{"compound": "Cu2F10Ni2Pd", "space_group": "P2_1/c, no. 14", "method": "r2SCAN+U", "E_form [eV/atom]": -1.9}
{"compound": "Pt2Al", "space_group": "Pnma", "method": "DFT-r2SCAN", "E_form [eV/atom]": -0.9, "observed": "Pt2Al (Pmma): formation enthalpy = -264 kJ/mol (quoted from the de Boer 1988 and Pretorius 1991 compilations)"}
{"compound": "CrAsO4", "space_group": "P21/c", "method": "DFT-PBE", "E_form [eV/atom]": -1.5, "observed": "CrAsO4 (phase not stated): formation enthalpy = -1062.1 kJ/mol (298.15 K)"}
{"compound": "TaBO4", "space_group": "I41/amd", "method": "r2SCAN+rVV10", "E_form [eV/atom]": -3.0}
{"compound": "O6RuSr2V", "space_group": "Fm-3m, no. 225", "method": "DFT-r2SCAN", "E_form [eV/atom]": -2.6}
{"compound": "NbSSe", "space_group": "P6_3mc, no. 186", "method": "optB86b-vdW", "E_form [eV/atom]": -1.0}
{"compound": "BeGeLi2O4", "space_group": "Pc, no. 7", "method": "r2SCAN+rVV10", "E_form [eV/atom]": -2.4}
{"compound": "U2C2As", "space_group": "C2/m", "method": "DFT-r2SCAN", "E_form [eV/atom]": -0.6}
{"compound": "LiAuF4", "space_group": "P42/m", "method": "DFT-r2SCAN", "E_form [eV/atom]": -1.9}
{"compound": "Nd(OH)3·H2O", "space_group": "Pnma, no. 62", "method": "r2SCAN+rVV10", "E_form [eV/atom]": -1.8}
{"compound": "F8Na3U", "space_group": "I4/mmm, no. 139", "method": "DFT-r2SCAN", "E_form [eV/atom]": -3.5}
{"compound": "Lu10O23Se4", "space_group": "P1, no. 1", "method": "DFT-HSE06", "E_form [eV/atom]": -2.7}
{"compound": "F12Fe3Li2Ni", "space_group": "P321, no. 150", "method": "r2SCAN+U", "E_form [eV/atom]": -2.7}
{"compound": "TiFeSi", "space_group": "P-62m", "system": "no spin", "method": "DFT-PBE", "E_form [eV/atom]": -0.7}
{"compound": "CsNbO6Te", "space_group": "Imma, no. 74", "method": "DFT-r2SCAN", "E_form [eV/atom]": -2.1}
{"compound": "boron fluoride oxide", "space_group": "P2_1, no. 4", "method": "r2SCAN+rVV10", "E_form [eV/atom]": -2.8, "observed": "B3O3F3 (phase not stated): formation enthalpy = -2454 kJ/mol, or -2.826 eV/atom (298.15 K, solution calorimetry)"}
{"compound": "BCTh", "space_group": "C2/m, no. 12", "method": "DFT-r2SCAN", "E_form [eV/atom]": -0.6}
{"compound": "KNaSe", "space_group": "Pnma", "method": "r2SCAN+rVV10", "E_form [eV/atom]": -1.3}
{"compound": "ZnMnS2", "space_group": "P-4m2", "method": "DFT-r2SCAN", "E_form [eV/atom]": -1.0}
{"compound": "Cu2Eu2NaP3", "space_group": "R-3m, no. 166", "method": "DFT-PBE", "E_form [eV/atom]": -0.8}
{"compound": "BaN2Zn2", "space_group": "I4/mmm, no. 139", "method": "r2SCAN+rVV10", "E_form [eV/atom]": -0.4}
{"compound": "MgNa5PSi", "space_group": "P-6m2, no. 187", "method": "LAK", "E_form [eV/atom]": -0.3}
{"compound": "B2CsO6Ta", "space_group": "Pmn2_1, no. 31", "method": "DFT-HSE06", "E_form [eV/atom]": -2.7}
{"compound": "Co3FeHf2Si4", "space_group": "P-4m2, no. 115", "method": "DFT-r2SCAN", "E_form [eV/atom]": -0.6}
{"compound": "ordered Rb0.5K0.5CuF3", "space_group": "P4/m, no. 83", "method": "DFT-HSE06", "E_form [eV/atom]": -2.3}
{"compound": "MgNd2O6Sn", "space_group": "P2_1/c, no. 14", "method": "DFT-r2SCAN", "E_form [eV/atom]": -3.0}
{"compound": "B2MgO6Zr", "space_group": "R-3, no. 148", "method": "DFT-HSE06", "E_form [eV/atom]": -2.9}
{"compound": "C2GaMn6Zn", "space_group": "Fm-3m, no. 225", "method": "DFT-r2SCAN", "E_form [eV/atom]": -0.2}
{"compound": "MgRbSb", "space_group": "P4/nmm, no. 129", "method": "DFT-PBE", "E_form [eV/atom]": -0.6}
{"compound": "Cs3Mo2S10Sc3", "space_group": "C2/m, no. 12", "method": "r2SCAN+rVV10", "E_form [eV/atom]": -1.6}
{"compound": "Li4SrN2", "space_group": "R-3m", "method": "DFT-r2SCAN", "E_form [eV/atom]": -0.5}
{"compound": "PRe2", "space_group": "Pnma, no. 62", "method": "DFT-r2SCAN", "E_form [eV/atom]": -0.3}